With GGA-PBE, we obtain for ZrSiC2 (P63mc) (remark: doubtful: it includes the strain energy of another functional's geometry) a formation energy of -0.01 eV atom⁻¹.
Calculations on CdMgSc$_{2}$V$_{2}$ (Cmmm, No. 65) ((001) biaxial strain, ε$_{∥}$ = +2.4%, ε$_{⊥}$ = 0) with GGA-PBEsol yield an average nearest-neighbor distance ⟨d$_{NN}$⟩ of 2.769 Å, a smallest first-neighbour distance of vanadium of 2.562 Å and a maximum distance from V to its first-shell neighbors of 2.894 Å.
With HSE06, we obtain for a 2D sheet of GeSSb$_{2}$Te$_{3}$ (remark: doubtful) an E$_{vac}$ − E$_{CBM}$ of 4.12 eV.
Calculations on RhAg4 (I4/m) with SevenNet-0 (machine-learned potential) yield a single-crystal elastic constant C44 of 35.94 GPa, a maximum zone-centre vibrational frequency of the computational cell of 183.4 cm⁻¹, a Poisson's ratio (Voigt–Reuss–Hill average) of 0.401, an aggregate compressional wave velocity V$_{P}$ of 3.583 km s⁻¹, a transverse acoustic velocity v$_{T}$ in polycrystalline form of 1.456 km s⁻¹ and a Debye temperature from elastic constants of 190.0 K.
Calculations on C$_{2}$SiTi (P3m1, No. 156) with GGA-PBEsol yield a single-crystal elastic constant C33 of 361.0 GPa, a single-crystal elastic constant C44 of 45.64 GPa, a Poisson's ratio (Voigt–Reuss–Hill average) of 0.315, an aggregate compressional wave velocity V$_{P}$ of 9.130 km s⁻¹, a transverse acoustic velocity v$_{T}$ in polycrystalline form of 4.742 km s⁻¹ and a Debye temperature from elastic constants of 698.7 K.
With r²SCAN, we obtain for LiTaN2 (R-3m) an average electron effective mass of 0.68 m0.
Calculations on Ba$_{3}$O$_{9}$Ti$_{2}$Zr (Pmm2, No. 25) (applied [010]–[100] shear of +2.25%) with PET-OMat-S (machine-learned potential) (remark: doubtful: the cell may not be fully relaxed) yield an elastic strain energy of 2.240 meV/atom and a shearing stress of 2.278 GPa.
With GGA-PBEsol, we obtain for Ga$_{2}$S$_{2}$Te (I4$_{1}$md, No. 109) (+1.6% biaxial strain parallel to (001)) an elastic strain energy of 2.191 meV/atom and a mean in-plane stress (negative in compression) of 0.977 GPa.
With GGA-PBE, we obtain for wurtzite CdS (-0.8% biaxial strain parallel to (0001)) a frequency of the lowest Γ-point optical mode (negative values denote imaginary frequencies) of 44.75 cm⁻¹.
Calculations on CdO$_{6}$Si$_{2}$Zn (R3, No. 146) ([1$\bar{1}$00] axis strained uniaxially by +1%) with GGA-PBEsol yield an a of 4.867 Å, a unit-cell edge length c of 14.48 Å, a ρ of 5.573 g/cm3, an average nearest-neighbor distance ⟨d$_{NN}$⟩ of 1.841 Å, a smallest first-neighbour distance of cadmium of 2.154 Å and a maximum distance from Cd to its first-shell neighbors of 2.445 Å.
With r²SCAN, we obtain for Mo$_{7}$N$_{8}$W (P$\bar{6}$m2, No. 187) (-3% [1$\bar{1}$00] uniaxial strain, lateral dimensions fixed) a calculated E$_{gap}$ of 0.00 eV.
Calculations on KO3Br (R3m) (+0.8% uniaxial strain along [1-100]) with PBE0@PBE yield a calculated min. direct gap of 6.290 eV.
Calculations on C$_{2}$NbV (P$\bar{6}$m2, No. 187) ((0001) biaxial strain, ε$_{∥}$ = -3%, ε$_{⊥}$ = 0) with GGA-PBEsol (remark: without LO-TO splitting) yield a maximum zone-center phonon frequency (no LO-TO splitting) of 715 cm⁻¹.
With GGA-PBEsol, we obtain for P$_{2}$W (Cmc2$_{1}$, No. 36) a density of states within about 0.2 eV of the Fermi energy of 0.180 states/eV per atom.
Calculations on S$_{2}$W (P6$_{3}$/mmc, No. 194) (at 2 gigapascals) with MACE-MPA-0+D3(BJ) (machine-learned potential) yield a volume of 17.3 Å^3/atom. In the lab, S2W (P63/mmc) at ambient pressure shows a volume of 17.68 Å³/atom (diffraction).
With MACE-MPA-0 (machine-learned potential), we obtain for Mg$_{2}$Zn (P$\bar{6}$m2, No. 187) a volume of 20.2 Å^3/atom.
With GGA-PBE, we obtain for HfO$_{8}$TiV$_{2}$ (P2, No. 3) ((001) biaxial strain, ε$_{∥}$ = +1.6%, ε$_{⊥}$ = 0) a net magnetic moment μ of 0.17 Bohr magnetons per atom.
With r²SCAN, we obtain for GeO$_{4}$Si (P$\bar{6}$m2, No. 187) an average electron effective mass of 0.54 m0.
With MS2, we obtain for AsGa$_{3}$P$_{2}$ (I$\bar{4}$m2, No. 119) (remark: doubtful: it includes the strain energy of another functional's geometry) a formation energy of -0.37 eV atom⁻¹.
Calculations on Ba$_{2}$O$_{6}$PbTi (P4mm, No. 99) with GGA-PBEsol yield a bulk elastic modulus of 123 GPa.
With revTPSS, we obtain for Ge$_{4}$Si$_{3}$Sn$_{3}$ (Cm, No. 8) (+1% biaxial strain parallel to (11$\bar{2}$0)) a volume of 25.9 Å^3/atom.
Calculations on InSnPBr (R3m) with optB88-vdW (remark: without LO-TO splitting) yield a maximum zone-center phonon frequency (no LO-TO splitting) of 195 cm⁻¹.
With GGA-PBEsol, we obtain for Al$_{5}$As$_{4}$InN$_{2}$ (Pmm2, No. 25) a density of states within about 0.4 eV of the Fermi energy of 0.051 states/eV per atom.
With GGA-PBE, we obtain for hexagonal WO3 (P6/mmm) (remark: doubtful: it includes the strain energy of another functional's geometry) an E − E(P4/ncc) of 27.55 meV/atom.
With GGA-PBEsol, we obtain for MgO$_{5}$Zn$_{4}$ (R3m, No. 160) (at 5 gigapascals) a harmonic mean of the directional hole effective masses of 0.565 m0.
Calculations on Mo$_{3}$S$_{8}$W (Imm2, No. 44) ([100] axis strained uniaxially by -1.5%) with PBE+D3(BJ) (remark: doubtful) yield an average electron effective mass of 0.54 m0.
With PBE+D3(BJ), we obtain for Ga$_{3}$InSe$_{4}$ (P3m1, No. 156) (+2.4% [11$\bar{2}$0] uniaxial strain, lateral dimensions fixed) an average nearest-neighbor distance ⟨d$_{NN}$⟩ of 2.518 Å, a smallest first-neighbour distance of gallium of 2.452 Å and a maximum distance from Ga to its first-shell neighbors of 2.625 Å.
With rev-vdW-DF2, we obtain for Ni (Fm-3m) a volume of 10.6 Å^3/atom. As measured, Ni (Fm-3m) has a volume of 10.94 Å³/atom (293 K, diffraction).
Calculations on Ge$_{8}$SSe$_{7}$ (Cm, No. 8) (+1.6% biaxial strain parallel to (001)) with optB88-vdW yield an average electron effective mass of 0.27 m0.
With HSE06, we obtain for a 2D sheet of HfSe$_{6}$SnZr an E$_{vac}$ − E$_{CBM}$ of 5.61 eV.
Calculations on CdFPPb (P4/nmm, No. 129) (using the CaCdPF cell parameters) with rVV10 yield an average nearest-neighbor distance ⟨d$_{NN}$⟩ of 2.603 Å and an average distance from the Pb site to its 4 nearest neighbors of 2.513 Å.
Calculations on NbO$_{5}$Ta (Pm, No. 6) (+2% biaxial strain parallel to (010)) with GGA-PBEsol yield a calculated min. direct gap of 2.574 eV.